First-principles data

GaO3H3 in Cc, NSP calculation by r2SCAN+rVV10 => volume 7.1 Å3/atom
BaNaSb in Pnma by r2SCAN+rVV10 => volume 34.5 Å3/atom
RhTcSrSi2 in I-4m2 by PBEsol => volume 17.9 Å3/atom
InAuTe2 in P4_2/mbc by r2SCAN+rVV10 => volume 30.3 Å3/atom
dilithium oxide (Li2O) in P4/n by r²SCAN => volume 8.2 Å3/atom [experimental value: Li2O (Fm-3m): volume 8.26 Å³/atom (diffraction)]
WCs2O2F4 in C2/m by r2SCANh => volume 19.1 Å3/atom
LiCsS in P4/nmm by r2SCANh => volume 26.0 Å3/atom
MgMnH2F6 in P4/mnc by PBE0 => volume 12.2 Å3/atom
Cr2FeCa5O8 in Pmmm by r2SCAN+U => volume 12.7 Å3/atom
lithium persulfide (Li2S2) in Pnnm by r²SCAN => volume 18.6 Å3/atom
GaFe9Zn2O16 in Pm by r2SCAN+U => volume 10.8 Å3/atom
RaNiIO6 in P312 by r²SCAN => volume 15.2 Å3/atom
SrFe2(SeO3)4 in P2/m by r2SCAN+U => volume 14.5 Å3/atom
VSiF6 in P-31c by r2SCAN+U => volume 11.0 Å3/atom
GaNbSc in I4/mmm by PBE => volume 19.4 Å3/atom
TiMnLa2O6 in Fm-3m by r2SCAN+U => volume 12.6 Å3/atom
W2BeO7 in R3 by r²SCAN => volume 16.8 Å3/atom
AuMg2LiF8 in P1 by r²SCAN => volume 12.3 Å3/atom
Zr6SnSb in Pm-3 by r²SCAN => volume 22.2 Å3/atom
tin(II) oxide (SnO) in P31c by PBE => volume 20.7 Å3/atom [experimental value: SnO (P4/nmm): volume 18.13 Å³/atom (296 K, diffraction)]
MnBiNaO4 in P4/nmm by r2SCAN+U => volume 12.2 Å3/atom
Rb2ZrSe3 in C2/c by HSEsol => volume 33.8 Å3/atom
Cr2RbCsCl6 in Cc by r2SCAN+rVV10 => volume 26.4 Å3/atom
GaVRu2 in R-3m, NSP calculation by r²SCAN => volume 13.4 Å3/atom